DFT results

| crystal | symmetry | system | functional | remark | result | measured |
|---|---|---|---|---|---|---|
| LaZnPO | R-3m | - | r2SCAN-L | - | calculated minimum direct band gap 1.320 eV | LaZnPO (P4/nmm): band gap = 1.5 eV (approximate) |
| MgHfF₆ | Fm3̄m, #225 | - | SCAN+rVV10 | - | calculated minimum direct band gap 8.239 eV | - |
| In3AlP4 | Pmm2 | - | HSE06 hybrid DFT | - | calculated minimum direct band gap 1.924 eV | In3AlP4 (alloy, P63mc): band gap = 2.05 eV (nanostructure, 300 K, cathodoluminescence) |
| Li₅PS | P4/mmm, #123 | - | HSE06 hybrid DFT | - | calculated minimum direct band gap 2.869 eV | - |
| HfNH | F4̄3m, #216 | - | MN15 | - | calculated minimum direct band gap 4.824 eV | - |
| BaBO₃ | P1, #1 | - | DFT-LDA | - | calculated minimum direct band gap 3.986 eV | - |
| SnZnSe₂ | R3m, #160 | - | HSE06 hybrid DFT | - | calculated minimum direct band gap 1.005 eV; directional harmonic mean hole mass ⟨1/mh*⟩⁻¹ 0.319 m_e | - |
| In₂Se₅S | P1, #1 | uniaxial strain ∥ [001]: +1% | DD-r2SCANH | - | calculated minimum direct band gap 1.673 eV | - |
| RhBiSe | P213 | - | GAM | doubtful: the gap is so narrow that the bands may be crossed or inverted | calculated minimum direct band gap 0.507 eV | - |
| MgGa2SnN4 | I-42m | - | HSE06 hybrid DFT | - | calculated minimum direct band gap 2.406 eV | - |
| In₄Al₂As₃P₃ | P3m1, #156 | - | HLE17 | - | calculated minimum direct band gap 0.881 eV | - |
| Cd₂HgBe₂Se₅ | R3m, #160 | - | TM | - | calculated minimum direct band gap 0.610 eV | - |